DFT results

According to HSEsol, Cu2HgSnTe4 in I-42m, no. 121 (+1.5% shear, axes [110] and [001]) has a calculated Eg of 0.27 eV.
At the HLE16 level, Ba2YAuO6 in Fm-3m shows a calculated Eg^dir of 1.181 eV.
According to HSE06 hybrid DFT, Fe5In in P-3m1 has a volume of 13.9 Å³/atom.
According to r2SCAN meta-GGA, LuIr in P63/mmc (+2.4% uniaxial strain along [0001], other dimensions held) has a mean nearest-neighbor separation of 2.781 Å, a min. Ir–1NN distance of 2.719 Å and a largest Ir–ligand distance in the first coordination shell of 2.843 Å.
According to DFT (PBEsol), trigonal barium disilicide in P-3m1, no. 164 (2 GPa) has a volume of 23.6 Å³/atom. Experimentally, BaSi2 (P-3m1) at ambient pressure has a volume of 25.20 Å³/atom (diffraction).
According to DFT (PBEsol), La2PtO2 in I4/mmm has a reciprocal of the direction-averaged inverse hole effective mass of 0.350 m0.
According to r2SCAN meta-GGA, CrHfAs2 in P-3m1, no. 164 (+2% isotropic strain within the (0001) plane) has a calculated Eg of 0.00 eV.
According to r2SCAN+SOC, CsTlCu2Br4 in I222 has a CBM effective mass of 0.87 m0.
According to r2SCAN+rVV10, PdPtNiSi3 in R3m, no. 160 has an electronic DOS in a window of about ±0.2 eV centered on the Fermi energy of 0.328 states/eV per atom.
According to BLYP, Hf2ZrCN2 in P3m1, no. 156 has a calculated Eg of 0.00 eV.
At the r2SCAN+D3(BJ) level, MgS2O6 in R3 shows a calculated Eg^dir of 6.303 eV.
According to TM, Ti2IrSi2 in Immm has a calculated Eg of 0.00 eV.
At the r2SCAN meta-GGA level, YMgAl in Imma (on the lattice of CaMgAl) shows an electronic DOS in a window of about ±0.2 eV centered on the Fermi energy of 0.744 states/eV per atom, a directionally averaged bare plasma frequency of 4.028 eV and a ρ0λ averaged over transport directions of 15.05 10⁻¹⁶ Ω m².
According to r2SCAN meta-GGA, χ-WCo3 (+3% isotropic strain within the (10-10) plane) has an electronic DOS in a window of about ±0.2 eV centered on the Fermi energy of 0.531 states/eV per atom, a spin polarisation near the Fermi level of 3.83 %, a max. atomic spin moment ms of 1.000 μ_B, an elastic strain energy of 30.25 meV/atom and a half-trace of the in-plane stress tensor (compression negative) of 13.69 GPa.
According to r2SCAN+D3(BJ), PoCl in C2/m, no. 12 ((001)-plane biaxial strain: +2.25%, cell clamped out of plane) has a calculated Eg of 0.61 eV.
At the MVS level, K2LuGaO4 in P2/m, no. 10 shows a CBM effective mass of 0.36 m0.
According to DFT (PBEsol), K2Cs2SSe in P4mm, no. 99 has an index of refraction at 193 nm of 1.169, an imaginary refractive index (193 nm) of 0.955 and a static refractive index n(0) averaged over directions of 1.997.
According to HISS, V2NiSi2 in Immm, no. 71 (remark: without LO-TO splitting) has a maximum zone-center phonon frequency (no LO-TO splitting) of 569 cm-1.
At the vdW-DF3-opt2 level, AlBNP in P3m1, no. 156 (-0.75% isotropic strain within the (0001) plane) shows a volume of 11.4 Å³/atom.
According to DFT (PBEsol), ordered Mg0.75Zn0.25O in Pmmm, no. 47 (4 GPa) has a volume of 9.2 Å³/atom.
According to PET-OMat-S (machine-learned potential), Au3AlGa2Se6 in C2/m, no. 12 (remark: doubtful: the cells may differ in a second way, such as a distortion that only some of them made, so their differences needn't come from the stated change) has a ΔE_mix vs. R-3m AuAlSe2 and R-3m AuGaSe2 of 0.287 meV/atom.
According to mBEEF, YAlF6 in Fm-3m, no. 225 (+3% isotropic strain within the (001) plane) has an elastic strain energy of 20.74 meV/atom and a half-trace of the in-plane stress tensor (compression negative) of 6.850 GPa.
At the MACE-MPA-0 (machine-learned potential) level, Mg3SrO4 in Cmmm shows a volume of 11.6 Å³/atom.
At the DFT (PBEsol) level, Al6P5As in P-4m2, no. 115 shows a static refractive index n(0) averaged over directions of 2.915.
According to PET-OMat-S (machine-learned potential), ZrTiSi in I4/mmm, no. 139 (remark: without LO-TO splitting) has a maximum zone-center phonon frequency (no LO-TO splitting) of 331 cm-1.
According to DFT-LDA, SrMgZn2Ge2 in P-3m1 has a calculated Eg of 0.00 eV.
At the optPBE-vdW level, BaTeBr in Immm, no. 71 (remark: without LO-TO splitting) shows a maximum zone-center phonon frequency (no LO-TO splitting) of 168 cm-1.
According to DFT (PBEsol), TaNbSi in Fmmm has a heat of formation of -0.62 eV per atom.
According to HSE06+D3(BJ), gallium(II) sulfide in R3m, no. 160 ((0001)-plane biaxial strain: +3%, cell clamped out of plane) has a calculated Eg of 2.09 eV. Experiment gives GaS (3-layer polytype, R3m) a band gap of 2.53 eV (nanostructure, optical).
At the DFT-LDA level, Al2SeS in R3m shows a heat of formation of -0.81 eV per atom.
At the r2SCAN+D4 level, 9R-barium metasilicate (ε_[1-100] = -4.5%, uniaxial) shows a frequency of the lowest Γ-point optical mode (negative values denote imaginary frequencies) of 114.2 cm-1, an ε∞ (isotropic average) of 3.688 and a static refractive index n(0) averaged over directions of 1.920. When unstrained BaSiO3 (P212121) is measured, the refractive index is 1.67.
According to DFT (PBEsol), Mg4SnSiO8 in F-43m, no. 216 has a volume of 10.4 Å³/atom.